[HSEsol] TiSnPb2O6 (P4mm): calculated lowest direct band-gap energy E_dir = 3.243 eV
[rev-vdW-DF2] ordered WSe0.5Te1.5 (P3m1), +2.4% strain applied along the [11-20] axis: volume per atom = 25 A^3/atom
[GGA-PBEsol] TaS2, sheet, +0.75% biaxial strain in its plane: lowest q = 0 optical phonon frequency ν_opt (minus sign if imaginary) = 223.2 cm^-1
[HSE06@PBE] SnGeO4 (Pmn21): calculated lowest direct band-gap energy E_dir = 2.368 eV
[HSE06@PBE] SiCN2H5BrCl2 (Pmm2), under 1.5 GPa: calculated lowest direct band-gap energy E_dir = 1.561 eV
[GGA-PBE] Co9NbTa2 (P4/mmm): density of states within about 0.4 eV of the Fermi energy = 1.084 states/eV per atom
[GFN1-xTB (tight binding)] ordered Si0.5Sn0.5 (Pmma), -1.5% isotropic strain within the (001) plane (remark: without LO-TO splitting): top zone-centre optical mode = 472 cm^-1
[RPBE] Cd4SeTe3 (P3m1), -2% biaxial strain in the (0001) plane: calculated lowest direct band-gap energy E_dir = 0.420 eV
[LDA] SnCaO2 (Pmma) (remark: doubtful): harmonic average of the effective mass of holes over crystal directions = 0.377 mₑ
[GGA-PBEsol] ordered Rb0.4K0.6Cl (C2/m), -1% isotropic strain within the (001) plane (remark: doubtful): harmonic average of the effective mass of holes over crystal directions = 1.312 mₑ
[GGA-PBE] TaTiC2 (P4/mmm): formation energy = -0.8 eV/atom
[PET-OMat-S (machine-learned potential)] Ga2Ag3Fe3 (Pmmm), +1.12% [010]/[001] shear strain: strain energy per atom = 0.314 meV atom⁻¹, shear stress = 0.592 GPa
[MEAM (force field)] L12 Ni3Fe (Pm-3m): VRH shear modulus G = 94.71 GPa, polycrystalline Young's modulus (Hill) = 242.6 GPa, elastic stiffness constant C11 = 287.1 GPa, elastic stiffness constant C12 = 133.0 GPa, elastic stiffness constant C44 = 108.7 GPa, isotropic Poisson ratio (VRH) = 0.281 [expt.: C11 = 250.8 GPa (rectangular parallelepiped resonance), C12 = 148 GPa (298 K), C44 = 124 GPa (298 K)]
[GGA-PBEsol] RuCu4Al10 (R-3m), +2.4% biaxial strain in the (0001) plane, other dimensions held: density of states within about 0.4 eV of the Fermi energy = 0.353 states/eV per atom, strain energy per atom = 12.97 meV atom⁻¹, mean in-plane stress (negative in compression) = 5.298 GPa
[PBE+D3(BJ)] ordered W0.5Mo0.5STe (P3m1) (remark: without LO-TO splitting): top zone-centre optical mode = 414 cm^-1
[GGA-PBE] Ir4GeSi3 (Pm): density of states within about 0.2 eV of the Fermi energy = 0.494 states/eV per atom